{"formula": "Sn2BiNbO6", "sg": "Amm2", "xc": "mBJ", "calculated electronic band gap [eV]": 3.17}
{"formula": "MgZnO2", "sg": "Pmc21", "xc": "DFT-LDA", "volume per atom [Å³/atom]": 11.5}
{"formula": "TlGaSeTe", "sg": "Fmmm", "case": "uniaxial strain ε = -0.8% along [100]", "xc": "HSE06@PBE", "remark": "doubtful: the k-points may have missed a band edge, or a crossing of bands", "calculated electronic band gap [eV]": 0.62}
{"formula": "ferberite (FeWO4)", "sg": "P2/c", "case": "+1.6% uniaxial strain along [001], other dimensions held", "xc": "PET-OMat-S (machine-learned potential)", "total energy per atom referenced to zero strain [meV atom⁻¹]": 2.267, "σ (uniaxial, tension positive) [GPa]": 3.769}
{"formula": "Cd2HgF6", "sg": "P-3m1", "case": "(0001)-plane biaxial strain: +3%", "xc": "GLLB-SC", "calculated min. direct gap [eV]": 4.621}
{"formula": "BiVC2", "sg": "P3m1", "xc": "PBE+D3(BJ)", "formation energy from the elements [eV/atom]": 0.88}
{"formula": "LaSnAlTiO6", "sg": "F-43m", "case": "+2% uniaxial strain along [111]", "xc": "DFT (PBEsol)", "remark": "doubtful: the cell's symmetry or starting geometry may have kept it from a lower structure", "calculated electronic band gap [eV]": 1.99}
{"formula": "Rb2PtC2", "sg": "P-3m1", "case": "on the lattice of K2PtC2", "xc": "DFT-LDA", "hole conductivity effective mass (directional harmonic mean) [m₀]": 0.321}
{"formula": "Al2SeS", "case": "sheet", "xc": "revPBE", "calculated min. direct gap [eV]": 2.721}
{"formula": "cubic AlV2O4", "case": "initial structure: Imma", "xc": "DFT (PBEsol)", "remark": "not the ground state", "electronic density of states near the Fermi level (within about 0.4 eV) [states/eV per atom]": 0.613, "spin polarisation in the vicinity of the Fermi level [%]": 3.50, "largest local magnetic moment (spin contribution) [Bohr magnetons]": 0.399}
{"formula": "Sn2S3Se", "case": "sheet", "xc": "HSE06@PBE", "remark": "doubtful", "IP [eV]": 6.99}
{"formula": "Sr2CuO2Br2", "sg": "I4/mmm", "case": "uniaxial strain ε = +2.25% along [001]", "xc": "PBE+D3(BJ)", "volume per atom [Å³/atom]": 19.6, "measured": "unstrained Sr2CuO2Br2 (I4/mmm): volume 19.50 Å³/atom (diffraction)"}